Computed values

Crystal  Space group  System  experimental value  Theory  Remark  Result
YGaTe3 (yttrium gallium telluride)  Cmc21, #36  -  -  DD-PBE0  -  theoretical smallest valence-to-conduction band gap at the same k-point 1.015 eV
Zn3S2Se  R3m, #160  +4.5% (0001) biaxial strain, out-of-plane dimension fixed  -  HSE  -  theoretical smallest valence-to-conduction band gap at the same k-point 2.500 eV
HgB2C8P8  P-3m1, #164  -  -  r²SCANh  -  theoretical smallest valence-to-conduction band gap at the same k-point 1.306 eV
PbSnSSe  R3m, #160  pressurized to 1.5 GPa  -  HSE  -  theoretical smallest valence-to-conduction band gap at the same k-point 0.175 eV
Mg3Cd2HgS6 (magnesium cadmium mercury sulfide)  P3m1, #156  -  -  TASK  -  theoretical smallest valence-to-conduction band gap at the same k-point 2.190 eV
Sn6SiO8  F-43m  -  -  MS-B86bl  -  theoretical smallest valence-to-conduction band gap at the same k-point 1.857 eV
SnTe (tin telluride)  Pnma, #62  pressurized to 1 GPa  SnTe (Fm-3m) at ambient pressure: band gap 0.18 eV  rVV10  doubtful: the gap is so narrow that the bands may be crossed or inverted  theoretical smallest valence-to-conduction band gap at the same k-point 0.471 eV
Li2HfN2  P-3m1  -  -  r²SCAN0  -  theoretical smallest valence-to-conduction band gap at the same k-point 4.922 eV
SrO3 (strontium oxide)  Aea2, #41  pressurized to 15 GPa  -  GGA-PBEsol  -  theoretical smallest valence-to-conduction band gap at the same k-point 2.470 eV
KCu3O2 (potassium copper oxide)  P-3m1, #164  -  -  HSE  -  theoretical smallest valence-to-conduction band gap at the same k-point 2.839 eV
Pb2Sn2Se2TeS  Cm  +1.6% uniaxial strain along [010]  -  r²SCAN0  -  theoretical smallest valence-to-conduction band gap at the same k-point 1.452 eV; strain energy per atom 1.223 meV atom⁻¹; uniaxial stress (tension positive) 0.813 GPa
YbMg2Sb2 (ytterbium magnesium antimonide)  P-3m1, #164  -  -  HSE  -  theoretical smallest valence-to-conduction band gap at the same k-point 1.886 eV
Al4NPAs2  P-42m, #111  -  -  HSE  -  theoretical smallest valence-to-conduction band gap at the same k-point 0.690 eV; modulus of rigidity (Hill average) 56.87 GPa; Young's modulus (Voigt–Reuss–Hill average) 143.4 GPa; C11 153.8 GPa; C12 72.89 GPa; C13 73.18 GPa
SiO2  C2221, #20  pressurized to 6 GPa  SiO2 (P42/mnm) at ambient pressure: optical gap 8.75 eV (single crystal, 290 K, optical absorption threshold)  HSE  -  theoretical smallest valence-to-conduction band gap at the same k-point 7.836 eV
Y4Cu4O4SSe3  P4mm, #99  -  -  TASK  -  theoretical smallest valence-to-conduction band gap at the same k-point 2.671 eV
FrBe2BO3F2  R32, #155  under biaxial strain of +1% in the (0001) plane  -  LDA  -  theoretical smallest valence-to-conduction band gap at the same k-point 5.352 eV